First-principles data

| Formula | Space group | Case | Functional | Volume [Å³/atom] | lab value |
|---|---|---|---|---|---|
| KZrSnF7 | Cmcm | - | r2SCAN+rVV10 | 17.3 | KZrSnF7 (Pmna): volume 15.50 Å³/atom (diffraction) |
| antimony telluroiodide | C2/m | - | vdW-DF3-opt2 | 35.1 | volume 34.63 Å³/atom (diffraction) |
| BaTaNbO6 | P3c1 | - | r²SCAN | 15.6 | - |
| MoAl4 | Cm | - | r2SCAN+rVV10 | 15.8 | - |
| FeIn2GaTe4 | C2 | - | r2SCAN+rVV10 | 29.7 | - |
| antimony selenoiodide | C2/m | - | r2SCAN+D4 | 32.8 | SbSeI (Pnma): volume 31.15 Å³/atom (diffraction) |
| Ba2H2BrF | P3m1 | - | r2SCAN+rVV10 | 21.6 | - |
| yttrium monotelluride | P63/mmc | - | r²SCAN | 29.7 | YTe (Fm-3m): volume 28.57 Å³/atom (diffraction) |
| Y2RuI2 | P21/m | no spin | r2SCAN+rVV10 | 30.1 | - |
| TaRaN2 | P4/nmm | - | r2SCAN+rVV10 | 22.4 | - |
| V3Rb2O6F5 | Amm2 | - | r²SCAN | 14.5 | - |
| ThYH6 | Pm-3 | - | GGA-PBE | 9.6 | - |
| La2PbSbTe2 | P-4m2 | - | r²SCAN | 32.2 | - |
| ZnAl2S4 | Fd-3m | - | HSE | 18.0 | volume 17.88 Å³/atom (diffraction) |
| SrHF | F-43m | - | optB86b-vdW | 16.3 | - |
| Sn2PbY | P4/mmm | - | r²SCAN | 26.9 | - |
| Li2SbTe5 | P4/mmm | - | GGA-PBEsol | 27.6 | - |
| Pt2CaB | P6222 | - | r²SCAN | 16.2 | - |
| CrBO3 | R-3c | - | r2SCAN+U+rVV10 | 8.6 | volume 8.59 Å³/atom (diffraction) |
| Bi2GeTe4 | R-3m | - | rev-vdW-DF2 | 33.1 | volume 29.61 Å³/atom (diffraction) |
| Pb2CO3F2 | Cm | - | r2SCAN+rVV10 | 15.3 | - |
| AlNb2C MAX phase | P63/mmc | - | r²SCAN | 14.6 | - |
| TaLiN2 | I41/amd | - | r²SCAN | 10.0 | - |
| TiGeO4 | Pnc2 | - | r²SCAN | 9.7 | - |